rhombohedral CaZrO₃ (R3c, #161)
functional: MACE-MPA-0+D3(BJ) (machine-learned potential)
V/N: 13.5 Å^3/atom
experiment: CaZrO3 (Pm-3m): volume = 12.99 Å³/atom (diffraction)

triclinic BaSrPt₂In₄ (P1̄, #2)
functional: PBEsol
V/N: 24.8 Å^3/atom

trigonal AlGeTe₃ (P3̄1m, #162)
functional: r²SCAN+D3(BJ)
V/N: 29.8 Å^3/atom

triclinic Ti₈Fe₃CoIn₄ (P1, #1)
functional: r²SCAN
V/N: 16.6 Å^3/atom

tetragonal Y₅NiTe₄ (I4/m, #87)
functional: HSE06
V/N: 28.0 Å^3/atom

Sn2Se3 (Pnma)
functional: SevenNet-l3i5 (machine-learned potential)
V/N: 29.8 Å^3/atom

orthorhombic SrCa₂PdAl₃Ge₂ (Amm2, #38)
functional: SG4
V/N: 20.8 Å^3/atom

triclinic Al₃GaGe₄O₁₄ (P1, #1)
functional: PBEsol
V/N: 11.7 Å^3/atom

monoclinic AlInGa₆Te₆Se₂ (Cm, #8)
functional: PET-OMat-S+D3(BJ) (machine-learned potential)
V/N: 29.1 Å^3/atom

Sc2AsSb (R-3m)
functional: r²SCAN
V/N: 22.9 Å^3/atom

orthorhombic In₃AsS₂ (Immm, #71)
functional: r²SCAN+SOC
V/N: 22.5 Å^3/atom

TaNbNi2Si2 (Pmn21)
functional: PBEsol
V/N: 13.2 Å^3/atom

cubic MnCo₂Zn (Fm3̄m, #225)
functional: PBEsol
V/N: 11.0 Å^3/atom

hexagonal Sc₃Rh₂In₃ (P6̄2m, #189)
functional: PET-OMat-S (machine-learned potential)
V/N: 20.1 Å^3/atom

Y4AlGa3O12 (P-1)
functional: MACE-MPA-0+D3(BJ) (machine-learned potential)
V/N: 11.0 Å^3/atom

trigonal Ba₆Mg₆As₅PH₆ (P31m, #157)
functional: HSE06
V/N: 22.1 Å^3/atom

monoclinic B₄Si₄Ge₄As₃P (P2, #3)
functional: PET-OMat-S (machine-learned potential)
V/N: 17.1 Å^3/atom

tetragonal RbLiCl₂ (P4/nmm, #129)
functional: PET-MAD-S 1.6 (machine-learned potential)
V/N: 26.1 Å^3/atom

orthorhombic ZnCd₂Te₃ (Cmc2₁, #36)
functional: PET-MAD-S 1.6 (machine-learned potential)
V/N: 32.8 Å^3/atom

Zr2C (R-3m)
functional: r²SCAN
V/N: 17.3 Å^3/atom

TaW3S6Se2 (P-6m2)
functional: r²SCAN+D3(BJ)
V/N: 18.9 Å^3/atom

tetragonal U₂RuC₂ (I4/mmm, #139)
functional: LDA
V/N: 14.0 Å^3/atom

ScPt4In3 (C2/m)
functional: r²SCAN
V/N: 18.1 Å^3/atom

trigonal LiCaGaF₆ (P312, #149)
functional: optB88-vdW
V/N: 12.4 Å^3/atom